Computed values

Crystal; Space group; System; Method; Remark; Calculated E_g (direct) [eV]; observed
ordered Cd0.8Zn0.2S; I-4m2; -; r²SCAN+rVV10; -; 1.636; -
CaFe2O4-type strontium indate; -; -; r²SCAN+D3(BJ); -; 2.648; band gap = 3.6 eV (tunnel structure)
Ca6SnO8; Fm-3m; -; DFT-HSE06; -; 4.917; -
RbKMg2Sb2; P4mm; -; DFT-HSE06; -; 1.787; -
ScIn2AlN4; R-3m; at 8 GPa; DFT-HSE06; -; 3.221; -
KLi2P; R-3m; -; QSGW; -; 2.186; -
Ga3N2P; P31m; -; DFT (LDA); doubtful: the gap is so narrow that the bands may be crossed or inverted; 0.119; -
wurtsalt ZnZrN2; P3m1; P = 10 GPa; GLLB-SC; -; 4.302; -
Ca5OSe4; I-4m2; same cell size and shape as Cd5OSe4; DFT-r2SCAN; -; 3.095; -
Mg6S5Te; Cm; -; GW (G0W0 from PBE); -; 3.254; -
SrZn2N2; P-3m1; -; PBEsol+SOC; -; 0.514; band gap = 1.6 eV (powder)
double antiperovskite Na6OSI2; -; -; mBJ; -; 4.190; -